Simulation summary

NiO in Fm-3m
functional: DFT (PBEsol)
remark: not the ground state
ΘD (elastic): 444.7 K
measured: Debye temperature = 595 K (NaCl structure, calorimetric)

Ge7Si5 in P3m1, +3% biaxial strain in the (10-10) plane, other dimensions held
functional: GFN1-xTB (tight binding)
computed band gap Eg: 0.0 eV

Al3Pt in Pm-3m
functional: rSCAN
computed band gap Eg: 0.0 eV

CdI2, sheet, +1% biaxial strain in its plane
functional: HSE06@PBE
computed band gap Eg: 3.4 eV

Bi4Te3Se3, 2D slab
functional: HSE06@PBE
electron affinity: 4.6 eV

hcp elemental cadmium in P63/mmc
functional: DFT-LDA
atomic volume: 20 Å3/atom
measured: volume = 21.59 Å³/atom (diffraction)

Sb2Te3, sheet, +6% biaxial strain in its plane
functional: PBE+D3
ΔE vs. the undeformed cell: 51.72 meV/atom
mean in-plane 2D stress (positive = tensile): 3.866 N/m

GaAlN2 in P3m1, +2% uniaxial strain parallel to [0001]
functional: DFT (PBEsol)
hole eff. mass (directional harmonic avg.): 0.588 m_0
ΔE vs. the undeformed cell: 4.503 meV/atom
σ (uniaxial, tension positive): 6.809 GPa

Hg4Se3S in P-43m, on the lattice of Cd4Se3S
functional: DFT (PBEsol)
remark: without LO-TO splitting
maximum zone-center phonon frequency (no LO-TO splitting): 254 cm⁻¹

Zn4SSe2Te in Pmm2
functional: DFT (PBEsol)
largest Zn–ligand distance in the first coordination shell: 2.577 Å

Ru5Co in P-3m1, +1.5% isotropic strain within the (0001) plane
functional: DFT (PBE)
mean density of states in a window of roughly ±0.4 eV centred on EF: 0.999 states/eV per atom
degree of spin polarisation around EF: -6.61 %
largest local spin magnetic moment μ_spin: 1.242 μ_B
ΔE vs. the undeformed cell: 10.69 meV/atom
mean in-plane stress σ∥ (positive = tensile): 8.412 GPa

ScAgTi2O6 in I-42m
functional: optB88-vdW
atomic volume: 11 Å3/atom

PbZnTe2 in P3m1
functional: HSE06 hybrid DFT
computed Eg^dir: 1.818 eV

Sr4LaV5O15 in C2/m
functional: PBE+U
largest local spin magnetic moment μ_spin: 1.400 μ_B

Li2TiMoO4 in P-6m2
functional: DFT (PBEsol)
remark: doubtful
mean density of states in a window of roughly ±0.2 eV centred on EF: 0.481 states/eV per atom
largest local spin magnetic moment μ_spin: 0.473 μ_B

Ga6AlInP8 in Pm, -1.6% uniaxial strain parallel to [010]
functional: DFT (PBE)
largest In–ligand distance in the first coordination shell: 2.538 Å
average strain perpendicular to the loading direction: 0.361 %

rock-salt TiN in Fm-3m
functional: DFT (PBE)
C44: 160.6 GPa
VRH Poisson's ratio: 0.230
isotropic aggregate VP: 9.880 km s⁻¹
polycrystalline shear wave velocity: 5.850 km s⁻¹
ΘD (elastic): 908.5 K
measured: C44 = 163 GPa (cubic), Poisson's ratio = 0.222 (ceramic, hot isostatically pressed at 180 MPa, about 99.3% dense, vibrating discs), longitudinal speed of sound = 9.4 km/s (Brillouin scattering), transverse speed of sound = 5.72 km/s (Brillouin scattering), Debye temperature = 636 K (rock-salt (B1))

NbMo2S3Se3 in P3m1, +2.25% isotropic strain within the (0001) plane
functional: PBE+D3(BJ)
mean density of states in a window of roughly ±0.2 eV centred on EF: 0.302 states/eV per atom

Ti2ZrS6 in P-3m1
functional: MACE-MPA-0+D3(BJ) (machine-learned potential)
remark: without LO-TO splitting
maximum zone-center phonon frequency (no LO-TO splitting): 354 cm⁻¹

SbNbS4 in Cmmm
functional: DFT (PBEsol)
cell length a: 8.586 Å
cell length b: 8.643 Å
unit cell dimension c: 3.640 Å
calculated density: 4.216 g/cm³
average nearest-neighbor distance ⟨dNN⟩: 2.463 Å

CsCdClI2 in Pmmm, at the lattice parameters of CsPbClI2
functional: DFT (PBE)
average nearest-neighbor distance ⟨dNN⟩: 3.240 Å
mean Cd-site bond distance (CN = 2): 2.827 Å

LiCrTiO4 (lithium chromium titanium oxide) in Imma, +1.6% isotropic strain within the (010) plane
functional: DFT-LDA
largest local spin magnetic moment μ_spin: 2.460 μ_B

In3AlN2P2 in P3m1
functional: PET-OMat-S (machine-learned potential)
ΔHf: 0.0 eV atom⁻¹

AsSbSe2Te in R3m
functional: DFT-LDA
bulk modulus: 52 GPa

LaMoP3 in Ama2, at a pressure of 1 GPa
functional: DFT (PBEsol)
atomic volume: 23 Å3/atom

AuAg2CuIn12 in Pmm2, +0.8% biaxial strain in the (100) plane
functional: r2SCAN meta-GGA
cell length a: 4.646 Å
cell length b: 6.021 Å
unit cell dimension c: 14.11 Å
calculated density: 7.798 g/cm³
average nearest-neighbor distance ⟨dNN⟩: 2.789 Å
shortest Au–neighbor distance in the first coordination shell: 2.792 Å

RbMnP3O9 in R3
functional: PBE+U
ΔHf: -2.7 eV atom⁻¹

NaAgIn2S4 in C2/m, at a pressure of 2 GPa
functional: DFT (PBEsol)
largest Na–ligand distance in the first coordination shell: 2.811 Å
dilatation ΔV/V: -2.982 %

t-hafnium(IV) oxide, +1% isotropic strain within the (001) plane
functional: HSE06@PBE
computed band gap Eg: 6.4 eV
measured: HfO2 (phase not stated): band gap = 6.0 eV (gate oxide)

BiInSe3, 2D slab, +0.8% equibiaxial in-plane strain
functional: PBE+SOC
remark: doubtful
VBM depth below vacuum: 6.1 eV

HfTi3 in Imm2
functional: DFT (PBEsol)
mean density of states in a window of roughly ±0.2 eV centred on EF: 1.060 states/eV per atom
Fermi velocity averaged over the Fermi surface: 2.623 10⁵ m/s

CoFe in Cmme
functional: DFT (PBE)
mean density of states in a window of roughly ±0.2 eV centred on EF: 1.048 states/eV per atom
Fermi velocity averaged over the Fermi surface: 2.787 10⁵ m/s
degree of spin polarisation around EF: -65.10 %
largest local spin magnetic moment μ_spin: 2.517 μ_B
measured: CoFe (Pm-3m): ordered moment = 2.9 μB (for Fe)